First-principles data

PBEsol predicts that tetragonal Mo4Cr5 [I4/mmm] has an elastic tensor component C33 of 486.0 GPa, an elastic tensor component C44 of 103.0 GPa, a νH of 0.303, a longitudinal sound speed in the polycrystalline material of 6.956 km/s, a polycrystalline transverse sound velocity of 3.699 km/s and a Debye temperature ΘD from the average sound velocity of 521.6 K.
PET-OMat-S (machine-learned potential) gives tetragonal BaPdSn3 (100) [I4mm] (9.8 Å film) an E_surf of 0.53 J/m^2.
MACE-MPA-0 (machine-learned potential) gives the C_i^{×} defect in hexagonal Fe7B3 [P63mc] (40-atom cell, Fe-rich) a defect formation energy of 0.74 eV.
HSE06 predicts that orthorhombic CdHg2SeTe2 (100) [Cmc21] (20.2 Å film) has a conduction band minimum below the vacuum level of 4.54 eV.
r2SCAN gives monoclinic Sr3In8Sn3 [C2/m] a density of electronic states g(E) within roughly 0.4 eV on either side of the Fermi level of 0.353 states/eV per atom.
PBEsol gives H substituting for O (site 1 of 2) in SrZnO2 [Pna21] (1 in 16) (remark: doubtful: the cells may differ in a second way, such as a distortion that only some of them made, so their differences needn't come from the stated change) a calculated width of the largest electronic gap close to EF of 1.975 eV. As measured, SrZnO2 (Pnma) has a band gap of 3.95 eV (nanostructure, optical absorption edge).
rev-vdW-DF2+U predicts that rutile-type CrO2 (100) (11.0 Å film) (remark: doubtful: it includes the strain energy of another functional's geometry) has an E_surf of 1.56 J/m^2.
HSE12s+SOC gives cubic LaRhSi (001) [P213] (9.5 Å film) a calculated energy band gap of 0.00 eV. Experiment gives bulk LaRhSi (cubic, P213) a band gap of 0 eV (a metal, no gap).
HSE06 predicts that tetragonal Sr4PBiO [I4mm] has a calculated width of the largest electronic gap close to EF of 1.689 eV and a calculated ε(lowest unoccupied) − ε(highest occupied) of 1.689 eV.
PBEsol predicts that the Gd_V defect in body-centered cubic V (1 in 32) has a density of electronic states g(E) within roughly 0.4 eV on either side of the Fermi level of 1.552 states/eV per atom, an electron spin polarization in an energy window around EF of 0.30 %, a total magnetic moment per cell of 7.526 Bohr magnetons and a largest atomic spin magnetic moment of 6.880 Bohr magnetons.
PBEsol predicts that the As_Si defect (site 3 of 3) in tetragonal Sc2CoPt3Si4 [P-4m2] (1 in 16) has an energy of substitution of 0.62 eV.
rVV10 predicts that a 2D sheet of triclinic CuAsO2 [P-1] (3 layers) has a conduction band minimum below the vacuum level of 3.30 eV.
r2SCAN predicts that tetragonal Nb5Cr4Fe (101) [P4/mmm] (6.0 Å film) has an E_surf of 2.46 J/m^2.
MS1 predicts that the Ti_Mg^{×} defect (site 1 of 2) in rhombohedral Mg4Ta3TiN8 [R-3m] (32-atom cell, from the pure elements) (remark: doubtful: it includes the strain energy of another functional's geometry) has a defect formation energy of -0.97 eV.
PET-MAD-S 1.6 (machine-learned potential) gives the V_Si^{×} defect (site 4 of 5) in orthorhombic SnSi11 [C222] (24-atom cell, Sn-rich) a defect formation energy of 3.65 eV.
LDA predicts that the La_Y defect (site 2 of 3) in monoclinic Y3Sc2InN6 [Cm] (1 in 6) (remark: doubtful: it includes the strain energy of another functional's geometry) has an energy of substitution of 2.03 eV.
HSE06 gives the Hf_Zr defect (site 2 of 2) in hexagonal CaZr3N4 [P63/mmc] (1 in 18) a density of electronic states g(E) within roughly 0.4 eV on either side of the Fermi level of 0.196 states/eV per atom.
r2SCAN gives the S_O defect (site 1 of 3) in thortveitite-type Ca2As2O7 (1 in 21) (remark: doubtful: the cell's symmetry or starting geometry may have kept it from a lower structure) an energy of substitution of 3.41 eV.
r2SCAN gives monoclinic ZrIn7S8 [Cm] (close pair) (remark: doubtful: the reference from which the result counts may be unsound) a defect–defect interaction energy (negative if attractive) of -0.067 eV.
r2SCAN gives trigonal TiRhZn [P-3m1] a density of electronic states g(E) within roughly 0.4 eV on either side of the Fermi level of 0.528 states/eV per atom.
r2SCAN predicts that cubic U3ReO12 [Im-3m] has a largest atomic spin magnetic moment of 0.366 Bohr magnetons.
r2SCAN+D3(BJ)-ATM gives the Sr_i^{×} defect in tetragonal Sr2MgAu3Al4 [P-4m2] (30-atom cell) a density of electronic states g(E) within roughly 0.4 eV on either side of the Fermi level of 0.403 states/eV per atom.
HSE06 gives L12 YPd3 (111) [Pm-3m] (7.0 Å film) (remark: doubtful: it includes the strain energy of another functional's geometry) an E_surf of 1.42 J/m^2.
MVS predicts that tetragonal CaMgZn2Al (100) [I-4m2] (10.5 Å film) has a density of electronic states g(E) within roughly 0.2 eV on either side of the Fermi level of 0.501 states/eV per atom.
PBEsol+DMFT gives NbS2 [R-3m] a max. long-lived d moment (PM state) of 0.151 Bohr magnetons, a largest unscreened (instantaneous) d-shell local moment of 1.675 Bohr magnetons and a quasiparticle mass renormalisation of 1.117.
r2SCAN predicts that the V_Sb^{×} defect (site 2 of 6) in orthorhombic ordered In0.125Ga0.875Sb [Pmm2] (32-atom cell) has an avg. 1NN radial relaxation around the defect (+ outward, − inward) of -0.277 Å and a maximum change in position of a host atom of 1.225 Å.
HSE06 predicts that the Ti_Ge defect in ilmenite-type MgGeO3 (1 in 8) (remark: doubtful: it includes the strain energy of another functional's geometry) has an energy of substitution of -4.17 eV.
HISS gives a neutral N interstitial in Ac2NOCl [P3m1] (30-atom cell) (remark: doubtful) a calculated width of the largest electronic gap close to EF of 1.942 eV.
PET-OMat-S (machine-learned potential) predicts that hexagonal TiCrP [P-62m] has a formation enthalpy of -0.97 eV per atom.
WC predicts that Ni2AuIn [P4/mmm] (remark: doubtful: the average over energy may be far from the value at the Fermi level itself, and can even change the other way) has a density of electronic states g(E) within roughly 0.4 eV on either side of the Fermi level of 0.597 states/eV per atom.
SOGGA gives hexagonal Y3FeAl3Sn2 [P-62m] a density of electronic states g(E) within roughly 0.4 eV on either side of the Fermi level of 0.546 states/eV per atom.
r2SCAN predicts that a neutral Zr vacancy in HfZrPtTe6 [P3m1] (36-atom cell) has a density of electronic states g(E) within roughly 0.4 eV on either side of the Fermi level of 0.333 states/eV per atom.